{"compound": "NbWC", "space_group": "P3m1", "method": "DFT (PBE)", "cell volume per atom [Å3/atom]": 13.3}
{"compound": "hexagonal V5MoN6", "space_group": "P-6m2", "system": "using the Nb5MoN6 cell parameters", "method": "DFT (r2SCAN)", "average nearest-neighbor distance [Å]": 2.195, "mean bond length between the V site and its 6 nearest neighbours [Å]": 2.221}
{"compound": "trigonal Zr4S3Se5", "space_group": "P3m1", "system": "using the Pt4S3Se5 cell parameters", "method": "DFT (PBE)", "mean density of states in a window of roughly ±0.4 eV centred on E_F [states/eV per atom]": 0.157}
{"compound": "rock-salt LaSb", "space_group": "Fm-3m", "system": "+2% isotropic strain within the (001) plane", "method": "DFT (PBE)", "crystal density [g/cc]": 5.962, "average nearest-neighbor distance [Å]": 3.257, "minimum first-shell distance around Sb [Å]": 3.257, "longest Sb bond length in the first coordination shell [Å]": 3.338, "out-of-plane strain normal to (001) [%]": -0.473}
{"compound": "Si2CGe", "space_group": "R3m", "method": "SevenNet-0 (machine-learned potential)", "formation enthalpy [eV per atom]": 0.24}
{"compound": "trigonal Ge2Au2Te5", "space_group": "P-3m1", "method": "rev-vdW-DF2", "cell volume per atom [Å3/atom]": 25.7}
{"compound": "tetragonal Cu2GaAlSe4", "space_group": "I-4", "system": "[100] axis strained uniaxially by +1.5%", "method": "PET-OMAD-S (machine-learned potential)", "cell volume per atom [Å3/atom]": 21.5}
{"compound": "orthorhombic InGa2P3", "space_group": "Imm2", "method": "HSE06@PBE", "computed band gap E_g [eV]": 2.08}
{"compound": "MoSeTe", "system": "sheet", "method": "DFT (PBE)", "computed band gap E_g [eV]": 1.39}
{"compound": "monoclinic ScAlN2", "space_group": "C2/m", "method": "PBEsol0", "computed band gap E_g [eV]": 3.40}
{"compound": "hexagonal TaVN2", "space_group": "P-6m2", "system": "+1% isotropic strain within the (0001) plane", "method": "DFT (r2SCAN)", "remark": "without LO-TO splitting", "highest phonon wavenumber at q = 0 (without LO–TO splitting) [cm^-1]": 641}
{"compound": "RuGe", "space_group": "Pm-3m", "system": "+1.2% uniaxial strain along [001]", "method": "PET-OMat-S (machine-learned potential)", "remark": "without LO-TO splitting", "highest phonon wavenumber at q = 0 (without LO–TO splitting) [cm^-1]": 155}
{"compound": "rhombohedral Fe3Co3Si2", "space_group": "R3m", "system": "-1% isotropic strain within the (0001) plane", "method": "DFT (LDA)", "cell volume per atom [Å3/atom]": 10.2}
{"compound": "rhombohedral TiSn3S8", "space_group": "R-3m", "system": "using the ZrSn3S8 cell parameters", "method": "DFT (PBEsol)", "average nearest-neighbor distance [Å]": 2.511, "mean bond length between the Ti site and its 6 nearest neighbours [Å]": 2.472}
{"compound": "Cs2Na2PBr", "space_group": "P4mm", "method": "DFT (LDA)", "cell volume per atom [Å3/atom]": 31.8}
{"compound": "monoclinic WCr7", "space_group": "P2/m", "method": "PW91", "formation enthalpy [eV per atom]": 0.11}
{"compound": "cubic BaTi2SnO6", "space_group": "Fm-3m", "method": "SevenNet-l3i5 (machine-learned potential)", "cell volume per atom [Å3/atom]": 12.7}
{"compound": "WMo3Te8", "space_group": "Pmm2", "system": "+1% uniaxial strain along [100], other dimensions held", "method": "rev-vdW-DF2", "average nearest-neighbor distance [Å]": 2.732, "minimum first-shell distance around Te [Å]": 2.731, "longest Te bond length in the first coordination shell [Å]": 2.741}
{"compound": "orthorhombic Ti3GeO8", "space_group": "Immm", "method": "DFT (PBE)", "cell volume per atom [Å3/atom]": 10.5}
{"compound": "orthorhombic TaPtSi4", "space_group": "Amm2", "method": "DFT (PBEsol)", "computed band gap E_g [eV]": 0.00}
{"compound": "Zr3TiO8", "space_group": "Amm2", "method": "GW (G₀W₀@PBE)", "computed band gap E_g [eV]": 4.33}
{"compound": "rock-salt ZnO", "system": "-0.8% isotropic strain within the (001) plane", "method": "DFT (PBEsol)", "remark": "without LO-TO splitting", "highest phonon wavenumber at q = 0 (without LO–TO splitting) [cm^-1]": 264, "experimental value": "unstrained ZnO (P63mc): highest zone-centre phonon 551.7 cm⁻¹ (single crystal, 10 K, inelastic neutron scattering)"}
{"compound": "WMoO6", "space_group": "P4/n", "system": "-1.5% uniaxial strain along [100]", "method": "PET-OMat-S (machine-learned potential)", "strain energy per atom [meV atom⁻¹]": 1.393, "uniaxial stress (tension positive) [GPa]": -2.118}
{"compound": "trigonal Ga3AlN4", "space_group": "P3m1", "system": "biaxially strained by +3% in the (0001) plane, cell otherwise fixed", "method": "HSE06@PBE", "computed minimum direct band gap [eV]": 3.154, "experimental value": "Ga3AlN4 (alloy, P63mc): band gap 3.95 eV (film, 106 nm, 300 K, spectroscopic ellipsometry)"}
{"compound": "orthorhombic HfZr5Ti4Si6", "space_group": "Amm2", "system": "+2% isotropic strain within the (001) plane", "method": "PET-OMAD-S (machine-learned potential)", "strain energy per atom [meV atom⁻¹]": 9.718, "direction-averaged in-plane stress σ_ip (positive for tension) [GPa]": 4.447}
{"compound": "SrCo2As2", "space_group": "I4/mmm", "method": "MS2", "magnetic moment per atom [Bohr magnetons per atom]": 0.24}
{"compound": "tetragonal LaVZn2", "space_group": "P4/mmm", "system": "using the LaMnZn2 cell parameters", "method": "DFT (PBE)", "magnetic moment per atom [Bohr magnetons per atom]": 0.45}
{"compound": "trigonal Na2PtC2", "space_group": "P-3m1", "method": "DFT (r2SCAN)", "crystal density [g/cc]": 4.870, "average nearest-neighbor distance [Å]": 1.957, "cell length a [Å]": 4.487, "c-axis length [Å]": 5.184, "mean bond length between the Na site and its 3 nearest neighbours [Å]": 2.648, "experimental value": "a = 4.503, c = 5.205 Å (powder)"}
{"compound": "Ti2N2S", "space_group": "Cmc21", "system": "at 2 GPa", "method": "hybrid DFT (HSE06)", "computed minimum direct band gap [eV]": 2.530}
{"compound": "orthorhombic SrSnO3", "space_group": "Imma", "method": "DFT (r2SCAN)", "remark": "doubtful: it includes the strain energy of another functional's geometry", "formation enthalpy [eV per atom]": -2.50}
{"compound": "trigonal TiNbAlC", "space_group": "P-3m1", "method": "DFT (r2SCAN)", "cell volume per atom [Å3/atom]": 14.2}
{"compound": "trigonal WVS3Se", "space_group": "P3m1", "system": "[11-20] axis strained uniaxially by +1%", "method": "DFT (LDA)", "computed band gap E_g [eV]": 0.00}